Task: estimate the EAM (force field) result for Co1 Cu3 Pt3 (Imm2, #44) (+2.25% biaxial strain in the (001) plane).
Answer: volume 13.3 Å³/atom

Q: What does DFT (PBEsol) give for MnFe2Si (Fm-3m)?
A: The volume is 10.5 Å³/atom.
In the lab, it shows a volume of 10.92 Å³/atom (diffraction).

Q: What does PET-OMat-S (machine-learned potential) give for scandium nitride (Fm-3m, #225) (at 9 GPa)?
A: The volume is 11.0 Å³/atom.
Experimentally, ScN (Fm-3m) at ambient pressure has a volume of 11.46 Å³/atom (diffraction).

Q: What does DFT-LDA give for Cd2 Hg1 S3 (I-4m2, #119) (+1% biaxial strain in the (001) plane)?
A: The volume is 24.2 Å³/atom.

Task: estimate the DFT-LDA result for ordered Sn0.5Ge0.5 (R-3m, #166).
Answer: volume 27.9 Å³/atom

Task: estimate the DFT (PBEsol) result for B1 Fe3 Ga1 (Pm-3m, #221).
Answer: volume 10.8 Å³/atom

Task: estimate the PET-MAD-S 1.6 (machine-learned potential) result for AuAsSn2O6 (Pmm2).
Answer: volume 13.7 Å³/atom

Task: estimate the PET-MAD-S 1.6 (machine-learned potential) result for Al2 Ga1 N3 (P3m1, #156) (+1% biaxial strain in the (0001) plane).
Answer: volume 10.9 Å³/atom

Q: What does DFT (PBEsol) give for HfTiSi2 (P21/m)?
A: The volume is 15.7 Å³/atom.

Q: What does PBE+D4 give for Ag1 Cl3 Li1 (R3c, #161)?
A: The volume is 20.9 Å³/atom.

Task: estimate the DFT (PBEsol) result for ordered In0.75Ga0.25P0.25Sb0.5As0.25 (Pmm2, #25) (-1% uniaxial strain along [001]).
Answer: volume 29.0 Å³/atom

Q: What does PBE+D3 give for O2 Pb1 Sn1 (P4mm, #99) (+1% uniaxial strain along [001])?
A: The volume is 19.9 Å³/atom.